Simulation summary

LiBiBO3 in P-1 | r2SCAN | E_hull: 84 meV atom⁻¹ | E_coh per atom: 5.08 eV atom⁻¹ | mass per unit volume: 5.59 g/cc | heat of formation with spin-orbit effects included: -1.937 eV atom⁻¹
Tl2TiCl4F2 in C2/m, monoclinic | r²SCAN+rVV10 | hole effective mass along [10−1]: 0.69 m_e | effective mass of holes in the b direction: 2.3 m_e | hole effective mass at 24 degrees from the direction perpendicular to the ab plane: 6.3 m_e
strontium lead bromide SrPb5Br12 in C2/m, monoclinic | r²SCAN shifted to the HSE06 gap + spin-orbit coupling | n_∞: 2.17 | optical dielectric constant: 4.69 | n(589 nm): 2.30 | long-wavelength birefringence: 0.103 | Δn at 589 nm: 0.126 | V_d: 11
LiCeCd6 in P4/mmm | r2SCAN | total magnetic moment per atom: 0.00 μB per atom
strontium nickel silicide SrNi2Si2 in Fddd, orthorhombic | r2SCAN | volume per atom: 17.3 Å3/atom
lithium americium telluride Li3AmTe3 in R-3, rhombohedral | r²SCAN+rVV10 | m(Am): 6.24 μ_B | m(Te): -0.10 μ_B
anilite (Cu7S4) | r2SCAN | volume per atom: 15.2 Å3/atom; vs measured: volume 15.48 Å³/atom (diffraction)
titanium sulfide TiS2 in I4/m, tetragonal | r2SCAN | m_h (∥ ab): 0.85 m_e | hole eff. mass (c direction): 0.16 m_e
sodium palladium uranium nitride Na4PdU3N8 in C2/m, monoclinic | r2SCAN | calculated energy band gap: 0.75 eV
PbZr(PO4)2 in C2/m, monoclinic | r²SCAN shifted to the HSE06 gap | n_∞: 1.79 | optical dielectric constant: 3.21 | n(589 nm): 1.82 | long-wavelength birefringence: 0.066 | Δn at 589 nm: 0.071 | V_d: 42
bismuth niobium oxide Bi5Nb3O15 in Pnc2, orthorhombic | r²SCAN+rVV10 | calculated energy band gap: 1.72 eV
InAsO3 in Pnma, orthorhombic | HSE06 | calculated energy band gap: 3.33 eV
CoPd5Cu6 in Immm | r2SCAN | total magnetic moment per atom: 0.00 μB per atom
Sr-Mg-Ag compound Sr3Mg2Ag4 in C2/m, monoclinic | r2SCAN | C44: 17.1 GPa | C55: 14.4 GPa | C66: 21.6 GPa | C15: 0.1 GPa | C25: -3.3 GPa | C35: -2.8 GPa
yttrium germanide Y2Ge in Cmcm, orthorhombic | r2SCAN | nearest-neighbour bond length d(Y–Ge): 2.94 Å
La-Ag-Zn compound La3Ag2Zn2 in Immm, orthorhombic | r2SCAN | formation energy from the elements: -0.30 eV atom⁻¹